Calculated properties

Crystal & Symmetry & System & Theory & Result & lab value \\
\hline
Al₆PAs₃Sb₂ & No. 156 & - & DFT-PBEsol & bulk modulus 66 GPa & - \\
Al₂SrSe₄ & No. 125 & - & DFT-r2SCAN & bulk modulus 34 GPa & - \\
KBa2BiO5 & Immm & - & DFT-r2SCAN & theoretical smallest direct gap 2.028 eV & - \\
SiSn & No. 166 & - & DFT (LDA) & density of states within about 0.2 eV of the Fermi level 0.249 states/eV per atom; mean Fermi velocity 4.544 10⁵ m/s & - \\
Na₂SiN₂ & No. 12 & - & DFT-r2SCAN & electron effective mass 0.27 electron masses & - \\
Sn₆Cu₃NiCo₂ & No. 148 & under 4 GPa & DFT-r2SCAN & density of states within about 0.4 eV of the Fermi level 0.505 states/eV per atom & - \\
Ga₅InAs₃Sb₃ & No. 156 & - & DFT-PBEsol & formation energy -0.17 eV per atom & - \\
Be2PN3 & Cmc21 & -0.75% uniaxial strain along [001] & rMS-RPBEl & volume 7.9 Å³ per atom & - \\
GaAlAg₂S₄ & No. 82 & - & r²SCAN+D3(BJ)-ATM & formation energy -0.82 eV per atom & - \\
Ca3GeO & Imma & +1.5% biaxial strain in the (001) plane & r²SCAN+D3(BJ) & theoretical band gap 0.33 eV & Ca3GeO (Imma): optical gap 0.8 eV (from a Tauc plot for a direct gap, at room temperature, by diffuse reflectance, on a pressed powder) \\
cubic VC & - & - & MS-B86bl & volume 9.0 Å³ per atom & volume 9.14 Å³/atom (diffraction) \\
Sn₃Ca₂As & No. 8 & - & DFT-r2SCAN & theoretical band gap 0.00 eV & - \\